Calculated properties

Crystal & Symmetry & System & Method & Remark & Result & lab value \\
\hline
Sr2Mg2CdAgSn4 & C222 & - & DFT (LDA) & - & volume 25.7 Å³/atom & - \\
NbAlBa2O6 & Fm-3m, No. 225 & - & DFT (LDA) & - & bulk modulus 187 GPa & - \\
HfTiPt2W2 & Imm2 & - & DFT-PBEsol & - & formation energy -0.33 eV/atom & - \\
Rh2MnTa & P4/mmm, No. 123 & - & hybrid DFT (HSE06) & doubtful: it relaxed to a cell whose proportions differ from the given one's by over 8% & magnetic moment 0.99 μB/atom & - \\
CN & Pnnm, No. 58 & -1% uniaxial strain along [010] & hybrid DFT (HSE06) & - & longest distance from C to its first shell of neighbours 1.573 Å; mean transverse strain 0.163 % & - \\
PbHgAg2S2Te2 & Fmm2, No. 42 & - & SOGGA & - & density of states within about 0.2 eV of the Fermi level 0.384 states/eV per atom & - \\
inverse Heusler Mn2RuSn & F-43m & -0.5% biaxial strain in the (111) plane & SevenNet-l3i5 (machine-learned potential) & - & lowest optical phonon at the zone centre (negative if imaginary) 138.9 cm⁻¹ & - \\
orthorhombic MgSiN2 & Pna2_1, No. 33 & -2.4% uniaxial strain along [100] & DFT (r2SCAN) & - & lattice constant a 5.145 Å; lattice constant b 6.528 Å; lattice constant c 4.990 Å; density 3.186 g/cm³; mean distance to the nearest neighbour 1.817 Å; shortest distance from N to its first shell of neighbours 1.732 Å & MgSiN2 (Pna21): a = 5.272, b = 6.473, c = 4.986 Å (300 K, time-of-flight neutron powder diffraction, on the paper's own axes); unstrained MgSiN2 (Pna21): density = 3140 kg/m³ (ceramic, 300 K) \\
Mg2SeTe & P3m1 & -0.5% biaxial strain in the (0001) plane & QSGW & - & calculated smallest direct gap 3.714 eV & - \\
NdKSe2 & R-3m, No. 166 & - & TASK & - & magnetic moment 0.75 μB/atom & - \\
SnGaKS4 & I-4, No. 82 & -0.75% biaxial strain in the (001) plane & rev-vdW-DF2 & - & energy relative to the unstrained cell 0.401 meV/atom; mean in-plane stress, positive in tension -0.303 GPa & - \\
Cd2HgS2Se & Cm & - & DFT-PBEsol & doubtful: it relaxed to a cell whose proportions differ from the given one's by over 8% & volume 26.0 Å³/atom & - \\
GaSrBS4 & P4/nbm, No. 125 & - & MACE-MPA-0 (machine-learned potential) & - & bulk modulus 40 GPa & - \\
Bi2In4Sr & C2/m, No. 12 & on the lattice of BaIn4Bi2 & DFT-PBEsol & without LO-TO splitting & highest zone-center phonon 113 cm-1 & - \\
Ti4Si3Ge & Cm, No. 8 & - & r2SCAN+SOC & doubtful: it includes the strain energy of another functional's geometry & energy of mixing from TiSi and TiGe in the Cmcm structure 8.321 meV/atom & - \\
Ga6AsP2Sb3 & C2/m & on the lattice of In6AsP2Sb3 & DFT (r2SCAN) & - & lowest optical phonon at the zone centre (negative if imaginary) -69.35 cm⁻¹ & - \\
Sn2BaS3 & P-3m1, No. 164 & - & hybrid DFT (HSE06) & - & calculated band gap 1.06 eV & - \\
BaGaSiF & P4/nmm & - & DFT-PBEsol & - & formation energy -1.63 eV/atom & - \\
Ge4S6SeTe & R3m, No. 160 & - & PET-OMat-S (machine-learned potential) & - & formation energy -0.12 eV/atom & - \\
AlAgPtRu & F-43m, No. 216 & - & DFT (r2SCAN) & - & volume 14.8 Å³/atom & - \\
Pt3S8 & R-3, No. 148 & - & DFT (r2SCAN) & - & density of states within about 0.4 eV of the Fermi level 0.451 states/eV per atom; highest zone-centre vibration of the computed cell 485.4 cm⁻¹ & - \\
Nb2ReZn & P4/mmm & - & hybrid DFT (HSE06) & - & density of states within about 0.2 eV of the Fermi level 0.536 states/eV per atom; mean Fermi velocity 4.311 10⁵ m/s; shear modulus (Hill average) 74.77 GPa; Young's modulus (Hill average) 199.2 GPa; elastic constant C11 325.8 GPa; elastic constant C12 149.6 GPa & - \\
CuIr & Pm-3m, No. 221 & - & PBEsol+SOC & - & density of states within about 0.2 eV of the Fermi level 1.690 states/eV per atom & - \\
Pd3Mg2Si & R-3m, No. 166 & - & BEEF-vdW & - & volume 16.6 Å³/atom & - \\
Pb2La2SO3Cl2 & Pm, No. 6 & - & DFT-PBEsol & - & formation energy -2.09 eV/atom & - \\
Al3GaN4 & P-4m2, No. 115 & - & DFT-PBEsol & - & volume 10.7 Å³/atom & - \\
SeOF2 & P1, No. 1 & - & HSE06+D3(BJ) & - & calculated smallest direct gap 6.029 eV & - \\
Cu2SnS2Se & Imm2 & - & hybrid DFT (HSE06) & - & electron effective mass 0.12 m_e & - \\
K2TeBr4I2 & I4/m, No. 87 & - & hybrid DFT (HSE06) & - & calculated smallest direct gap 2.835 eV; hole mass (harmonic mean over directions) 1.084 m_e; shear modulus (Hill average) 3.98 GPa; Young's modulus (Hill average) 10.19 GPa; elastic constant C11 11.03 GPa; elastic constant C12 3.52 GPa & - \\
InTlSeBr6 & I-4, No. 82 & - & PET-OMat-S (machine-learned potential) & - & highest zone-centre vibration of the computed cell 202.2 cm⁻¹ & - \\
Rh4ScMg & F-43m, No. 216 & on the lattice of MgLaRh4 & DFT-PBEsol & - & resistivity at 300 K 48.7 μΩ cm & - \\
BeLiP & P4/nmm, No. 129 & +0.75% uniaxial strain along [001] & mBJ & - & electron effective mass 0.35 m_e & - \\